Simulation summary

1. (11-20)-oriented CaGaGeH surface (P3m1, #156), 4.2 Å slab: HSE06@PBE computed bandgap energy 1.0 eV
2. CsCl (caesium chloride) (Pm-3m, #221): PBE+D3(BJ) computed bandgap energy 5.1 eV; vs experiment: band gap 8.2 eV
3. alpha-PbO (P4/nmm), sheet, 3 layers: HSE06@PBE computed bandgap energy 2.5 eV; vs experiment: bulk PbO (litharge (α, tetragonal), P4/nmm): band gap 1.9 eV
4. rock salt lead monotelluride (Fm-3m, #225): optB88-vdW computed bandgap energy 0.8 eV; vs experiment: band gap 0.19 eV (rock salt, 4 K, earlier experiment)
5. LaScO3 (lanthanum scandium oxide) (P2_1/m, #11): PBEsol computed bandgap energy 3.8 eV; vs experiment: LaScO3 (Pnma): band gap 6.0 eV (onset of optical conductivity)
6. alpha-Ta2C (P-3m1), (10-10) surface, 10.7 Å film: PBEsol computed bandgap energy 0.0 eV; vs experiment: bulk Ta2C (P-3m1): band gap 0 eV (a metal, no gap)
7. (001)-oriented HfPtSi surface (Pnma, #62), 11.2 Å slab: PBEsol computed bandgap energy 0.0 eV
8. GaP (gallium monophosphide), (110) slab, 5.8 Å slab: PBE0@PBE computed bandgap energy 1.6 eV; vs experiment: GaP (F-43m): band gap 2.2 eV (p-type)